Computed values

formula & symmetry & system & lab value & theory & remark & result \\
\hline
Ru₂Ge₃ & I4/mmm & - & - & RPBE & - & average DOS within approximately ±0.2 eV of the Fermi level 0.686 states/eV per atom; spin polarization near the Fermi level 7.23 %; largest atomic spin magnetic moment 0.456 Bohr magnetons \\
SmPd₂Ga₂ & I4/mmm & under biaxial strain of -1% in the (110) plane & - & LDA & - & total magnetic moment per atom 1.19 μB/atom \\
YFe₂Si₂ & I4/mmm & - & - & WC & - & average DOS within approximately ±0.2 eV of the Fermi level 0.920 states/eV per atom \\
Ag₂CuSn & Pm & +1.6% axial strain in the [010] direction & - & rev-vdW-DF2 & - & average DOS within approximately ±0.4 eV of the Fermi level 0.260 states/eV per atom \\
CsCl-type HgMn & Pm-3m & +1% uniaxial strain along [001] & - & PBE & - & total magnetic moment per atom 0.00 μB/atom \\
BaAl₄ & I4/mmm & - & - & PBE & - & lowest optical-branch frequency at the BZ center (negative for an imaginary mode) 75.18 1/cm \\
TiTaCAl & R3m & - & - & PBE & - & cell length a 3.067 Å; length of lattice vector c 21.10 Å; mass density 7.761 g/cc; mean nearest-neighbour (NN) spacing 2.325 Å; minimum distance from C to its nearest neighbors 2.108 Å; first-shell C bond distance (max.) 2.183 Å \\
YTaB₄ & Pmmm & - & - & PBEsol & - & ΔHf -0.75 eV/atom \\
InLiO & P4/mmm & - & - & PET-MAD-S 1.6 (machine-learned potential) & - & lowest optical-branch frequency at the BZ center (negative for an imaginary mode) 144.8 1/cm \\
PbGe₇ & P3m1 & at a pressure of 4 GPa & - & PBEsol & - & average volume per atom 23.4 Å³/atom \\
RuCo₂Ni₂Si₁₀ & R3m & under biaxial strain of +3.6% in the (0001) plane & - & PBEsol & - & cell length a 3.917 Å; length of lattice vector c 46.24 Å; mass density 5.004 g/cc; mean nearest-neighbour (NN) spacing 2.319 Å; minimum distance from Co to its nearest neighbors 2.241 Å; first-shell Co bond distance (max.) 2.374 Å \\
body-centered cubic Rb & - & +1% axial strain in the [001] direction & unstrained Rb (Im-3m): band gap = 0 eV (a metal, no gap) & PBEsol & - & calculated electronic band gap 0.00 eV \\
tetragonal PbTiO₃ & P4mm & under biaxial strain of -0.8% in the (001) plane & - & PBEsol & - & strain energy 0.359 meV atom⁻¹; average in-plane stress (tensile positive) -0.805 GPa \\
La5In3 & P63/mcm & - & - & r2SCAN & without LO-TO splitting & top zone-centre optical mode 124 1/cm \\
B2 RuAl & Pm-3m & under biaxial strain of +1% in the (111) plane & unstrained RuAl (Pm-3m): volume = 13.39 Å³/atom (diffraction) & r2SCAN & - & average volume per atom 13.5 Å³/atom \\
ZrSi₄C₃Ge₂ & P3m1 & - & - & PBEsol & - & average DOS within approximately ±0.2 eV of the Fermi level 0.272 states/eV per atom \\
WSeO₆ & P4/mmm & using the WMoO₆ cell parameters & - & PBEsol & - & calculated electronic band gap 0.00 eV \\
rock-salt GaN & Fm-3m & - & bulk modulus = 208 GPa (rock salt, high-pressure phase, bulk sample, high-pressure X-ray diffraction) & rev-vdW-DF2 & - & K0 207 GPa \\
TaMo₃S₆Se₂ & Imm2 & -2% axial strain in the [100] direction & - & PBE+D3(BJ) & doubtful & average DOS within approximately ±0.4 eV of the Fermi level 0.248 states/eV per atom \\
SnGeSSe & Pm & under biaxial strain of +3% in the (001) plane & - & rVV10 & - & hole effective mass mh* harmonically averaged over directions 0.444 m_e; strain energy 9.798 meV atom⁻¹; average in-plane stress (tensile positive) 1.901 GPa \\
ZnSiBi₂ & P3m1 & using the ZnSiSb₂ cell parameters & - & PBE & - & mean nearest-neighbour (NN) spacing 2.623 Å; mean bond length between the Bi site and its 4 nearest neighbours 2.657 Å \\
SnGeSi₄ & C222 & - & - & PBEsol & doubtful: the gap is so narrow that the bands may be inverted & hole effective mass mh* harmonically averaged over directions 0.160 m_e \\
NbCo₂ & Fd-3m & - & volume = 12.95 Å³/atom (diffraction) & PBEsol & - & average volume per atom 12.2 Å³/atom \\
ordered Hf₀.₅Ti₀.₅S₂ & - & two-dimensional crystal & - & revTPSS & - & ionization energy 6.17 eV \\